Simulation summary

Ga3 Mg2 Ni2 (C2/m) by DFT-r2SCAN -> volume 15.2 Å3/atom
Ag1 Cr1 I6 Rb2 (P-3m1), FM by DFT-r2SCAN -> volume 40.5 Å3/atom
Bi2 O6 Sr1 (P-31m), [11-20] axis strained uniaxially by +2% by DFT-r2SCAN -> volume 16.2 Å3/atom [measured: unstrained Bi2 O6 Sr1 (P-31m): volume = 15.77 Å³/atom (diffraction)]
BaAl2PbO6 (P21/c), at 2.5 GPa by DFT-PBEsol -> volume 13.7 Å3/atom
C1 Cd1 Hf1 Zr1 (Amm2) by DFT-PBEsol -> volume 16.9 Å3/atom
B4 Ni1 Pd7 (Cm) by DFT-PBEsol -> volume 12.1 Å3/atom
Sb1 Sc4 Te3 (Pmm2) by r²SCAN+D3(BJ)-ATM -> volume 25.4 Å3/atom
B2 Cr1 V1 (Amm2) by DFT-r2SCAN -> volume 8.6 Å3/atom
C6H6N2O2 (Pna21), at 2 GPa by rVV10 -> volume 8.4 Å3/atom [measured: C6H6N2O2 (Pna21) at ambient pressure: volume = 9.22 Å³/atom (100 K, diffraction)]
Cu5 La1 (F-43m) by DFT-r2SCAN -> volume 15.2 Å3/atom
C2H7N3O2 (P-1), at a pressure of 3 GPa by PET-OMAD-S+D3(BJ) (machine-learned potential) -> volume 6.8 Å3/atom [measured: C2H7N3O2 (P-1) at ambient pressure: volume = 7.98 Å³/atom (293 K, diffraction)]
Mo1 S4 Ta1 (P-6m2) by DFT (LDA) -> volume 17.6 Å3/atom